- CdPb3S4 (Amm2): HSE06 calculated energy gap 1.17 eV
- Al2Co2Ti (R3m), uniaxial ε_[0001] = -3%, ε⊥ = 0: r2SCAN calculated energy gap 0.00 eV
- N (P42/mnm): r2SCAN calculated energy gap 7.53 eV [lab value: N2 (Pa-3): optical gap 8.5 eV (film, 6 K, VUV absorption)]
- LuScSb (I4/mmm): HSE06 calculated energy gap 0.00 eV
- Nb10Sn7 (P-31m): HSE06 calculated energy gap 0.00 eV
- BiCZr6 (R-3): HISS calculated energy gap 0.00 eV
- W3MoO12 (Cm): HSE06 calculated energy gap 2.24 eV
- Al6Cr6Mn (Immm), lattice parameters set to MnCr6Ga6 values: LDA calculated energy gap 0.00 eV
- AgCu2O10S2 (C2/m): optB88-vdW calculated energy gap 0.00 eV
- Hf2S5SnTe (P3m1): HSE06+D3(BJ) calculated energy gap 0.00 eV
- C4O2Se4 (P21/c): rVV10 calculated energy gap 2.18 eV
- As2BaGe2 (P42mc), +3% shear deformation between [001] and [100]: HSE06 calculated energy gap 0.73 eV